With r2SCAN, we obtain for hexagonal NbPdAl (#194) (in the unit cell of NbPdGa) a DOS within ~0.2 eV of EF of 0.640 states/eV per atom, a direction-averaged ωp of 4.907 eV, a basal-plane Drude plasma energy ħω_p of 3.541 eV, an intraband plasma energy for polarisation parallel to the c axis of 6.867 eV, a product of resistivity and electron mean free path, averaged over directions of 9.984 10⁻¹⁶ Ω m² and a product of resistivity and electron mean free path in the ab plane of 17.36 10⁻¹⁶ Ω m².
With r2SCAN, we obtain for BiTeSe (C2/m) (on the lattice of SbTeSe) a DOS within ~0.2 eV of EF of 0.381 states/eV per atom.
Calculations on trigonal Ga3AlN3P (#156) with SG4 yield a DOS within ~0.2 eV of EF of 0.063 states/eV per atom.
With PBEsol, we obtain for cubic Y6Al2O (#225) a DOS within ~0.2 eV of EF of 0.771 states/eV per atom, a modulus of rigidity (Hill average) of 42.11 GPa, a modulus of elasticity (Hill average) of 104.6 GPa, a single-crystal elastic constant C11 of 115.1 GPa, a single-crystal elastic constant C12 of 44.07 GPa and a single-crystal elastic constant C44 of 47.19 GPa.
Calculations on orthorhombic TiSi2 (#63) (in the unit cell of ZrSi2) with LDA yield a DOS within ~0.2 eV of EF of 0.357 states/eV per atom.
Calculations on W5Mo4 (I4/mmm) with mBEEF yield a DOS within ~0.2 eV of EF of 0.484 states/eV per atom.
With PBEsol+SOC, we obtain for MnOsAl (P4/nmm) (+2% uniaxial strain along [100], other dimensions held) a DOS within ~0.2 eV of EF of 0.917 states/eV per atom.
With optPBE-vdW, we obtain for tetragonal FePd2Cu (#123) (uniaxial strain ε = -1.5% along [001]) a DOS within ~0.2 eV of EF of 0.731 states/eV per atom, an average Fermi velocity of 4.090 10⁵ m/s, a spin polarization near EF of -60.35 %, a largest on-site spin moment of 3.027 μ_B, a ΔE vs. the undeformed cell of 0.540 meV per atom and a uniaxial stress (tension positive) of -0.750 GPa.
Calculations on TiZrSnC (P63mc) (on the lattice of ScZrSnC) with rVV10 yield a DOS within ~0.2 eV of EF of 0.530 states/eV per atom.
Calculations on α-Co (#194) (uniaxial strain ε = -2% along [1-100]) with r2SCAN yield a DOS within ~0.2 eV of EF of 0.782 states/eV per atom, a spin polarization near EF of -67.97 %, a largest on-site spin moment of 1.839 μ_B, a ΔE vs. the undeformed cell of 2.349 meV per atom and a uniaxial stress (tension positive) of -3.162 GPa. Experiment gives unstrained Co (P63/mmc) an ordered moment of 1.71 μB (powder, for Co).
Calculations on monoclinic CrCuTe4 (#10) (+1.5% equibiaxial strain in (100)) with r2SCAN+rVV10 yield a DOS within ~0.2 eV of EF of 0.296 states/eV per atom, a spin polarization near EF of -13.93 %, a largest on-site spin moment of 3.181 μ_B, a ΔE vs. the undeformed cell of 3.195 meV per atom and a half-trace of the in-plane stress tensor (compression negative) of 1.322 GPa.
With HSE06, we obtain for tetragonal V4Al3 (#139) a DOS within ~0.2 eV of EF of 0.327 states/eV per atom.
Calculations on rhombohedral Ga3B2P3Sb2 (#160) (+1% equibiaxial strain in (0001)) with SCAN+rVV10 yield a DOS within ~0.2 eV of EF of 0.100 states/eV per atom.
With PBEsol, we obtain for Ga5N4As (Imm2) a DOS within ~0.2 eV of EF of 0.086 states/eV per atom, a modulus of rigidity (Hill average) of 78.37 GPa, a modulus of elasticity (Hill average) of 199.4 GPa, a VRH Poisson's ratio of 0.272, an empirically predicted hardness HV of 11.84 GPa and a vL (polycrystal) of 6.420 km/s.
Calculations on orthorhombic Cr4Pd (#69) (in the unit cell of V4Pd) with HSE03 yield a DOS within ~0.2 eV of EF of 0.798 states/eV per atom.
Calculations on tetragonal SnNI (#129) (in the unit cell of CeNI) with r2SCAN+D3(BJ) yield a DOS within ~0.2 eV of EF of 0.614 states/eV per atom.
Calculations on monoclinic Ga2In2N3As (#8) with AM05 yield a DOS within ~0.2 eV of EF of 0.114 states/eV per atom.
Calculations on tetragonal Hf2MoRu (#123) with WC yield a DOS within ~0.2 eV of EF of 0.838 states/eV per atom and an average Fermi velocity of 4.962 10⁵ m/s.
With LDA, we obtain for hexagonal Mo3Rh2Pt (#187) a DOS within ~0.2 eV of EF of 0.834 states/eV per atom.
Calculations on cubic Hf3VC4 (#221) with PBEsol yield a DOS within ~0.2 eV of EF of 0.326 states/eV per atom, a modulus of rigidity (Hill average) of 188.9 GPa, a modulus of elasticity (Hill average) of 454.7 GPa, a single-crystal elastic constant C11 of 545.3 GPa, a single-crystal elastic constant C12 of 110.7 GPa and a single-crystal elastic constant C44 of 172.1 GPa.
Calculations on tetragonal V7Cr (#139) (+3% equibiaxial strain in (001)) with r2SCAN yield a DOS within ~0.2 eV of EF of 1.580 states/eV per atom, a ΔE vs. the undeformed cell of 19.03 meV per atom and a half-trace of the in-plane stress tensor (compression negative) of 6.925 GPa.
Calculations on tetragonal Y4Sc (#87) with r2SCAN yield a DOS within ~0.2 eV of EF of 1.711 states/eV per atom, a direction-averaged ωp of 3.358 eV, a basal-plane Drude plasma energy ħω_p of 3.173 eV, an intraband plasma energy for polarisation parallel to the c axis of 3.699 eV, a product of resistivity and electron mean free path, averaged over directions of 12.75 10⁻¹⁶ Ω m² and a product of resistivity and electron mean free path in the ab plane of 14.23 10⁻¹⁶ Ω m².
With WC, we obtain for cubic ScPtCuIn (#216) a DOS within ~0.2 eV of EF of 0.520 states/eV per atom and an average Fermi velocity of 5.639 10⁵ m/s.
With r2SCAN-L, we obtain for Al4NAs3 (Amm2) (remark: doubtful: the average over energy may be far from the value at the Fermi level itself, and can even change the other way) a DOS within ~0.2 eV of EF of 0.092 states/eV per atom.
Calculations on tetragonal Pd5GeP (#123) with optB88-vdW yield a DOS within ~0.2 eV of EF of 0.450 states/eV per atom.
Calculations on ZnRh2In (Fm-3m) with MS-PBEl yield a DOS within ~0.2 eV of EF of 0.307 states/eV per atom and an average Fermi velocity of 7.220 10⁵ m/s.
Calculations on La2IrCuC (P4/mmm) with vdW-DF yield a DOS within ~0.2 eV of EF of 0.474 states/eV per atom.
Calculations on trigonal BaInAlGe2 (#156) with WC yield a DOS within ~0.2 eV of EF of 0.138 states/eV per atom.
Calculations on cubic NbCoNiAl (#216) with r2SCAN yield a DOS within ~0.2 eV of EF of 0.681 states/eV per atom, an average Fermi velocity of 2.941 10⁵ m/s, a spin polarization near EF of -51.83 % and a largest on-site spin moment of 1.445 μ_B.
With MS-B86bl, we obtain for rhombohedral Eu3MgSe2Te2 (#160) a DOS within ~0.2 eV of EF of 1.376 states/eV per atom, a spin polarization near EF of 99.80 % and a largest on-site spin moment of 6.635 μ_B.
With AM05, we obtain for tetragonal Pd4S (#114) (uniaxial strain ε = +1.2% along [100]) a DOS within ~0.2 eV of EF of 0.537 states/eV per atom.
Calculations on monoclinic TaAu5 (#12) (+1.5% equibiaxial strain in (001)) with LDA yield a DOS within ~0.2 eV of EF of 0.477 states/eV per atom, a ΔE vs. the undeformed cell of 5.612 meV per atom and a half-trace of the in-plane stress tensor (compression negative) of 3.520 GPa.